Computed values

W4Se5Te3 (Pm) was studied in r²SCAN+D3(BJ), where its volume per atom equals 22.5 Å³ per atom. InTe (P63/mmc) was studied in PBE+D3(BJ), where its volume per atom equals 35.4 Å³ per atom. When InTe (Fm-3m) is measured, the volume is 29.22 Å³/atom (diffraction). Within optB88-vdW, Pt2AgZn (Pmmm) ((100)-plane biaxial strain: -2%) is found to have a volume per atom of 15.5 Å³ per atom. Within PET-OMat-S (machine-learned potential), ZrTi5N6 (C2/m) is found to have a volume per atom of 10.1 Å³ per atom. LiNbSe3 (R-3c) (external pressure of 1 GPa) was studied in PBEsol, where its volume per atom equals 21.7 Å³ per atom. SbNbH8 (C2/m) was studied in PBE+D3(BJ), where its volume per atom equals 7.5 Å³ per atom. Within SevenNet-l3i5 (machine-learned potential), Bi3AlO6 (R3) is found to have a volume per atom of 14.5 Å³ per atom. Ba2PbWO6 (I4/m) was studied in PBEsol, where its volume per atom equals 15.9 Å³ per atom. zinc-blende AlP (F-43m) (+2.4% uniaxial strain along [110]) was studied in GFN1-xTB (tight binding), where its volume per atom equals 21.7 Å³ per atom. YSc2InN4 (P4mm) (external pressure of 2.5 GPa) was studied in MACE-MPA-0 (machine-learned potential), where its volume per atom equals 12.6 Å³ per atom. La2VMoN4 (P-6m2) was studied in PBE, where its volume per atom equals 12.7 Å³ per atom. Within LDA, Ti3TaSi2Ge2 (Pmmm) is found to have a volume per atom of 14.8 Å³ per atom.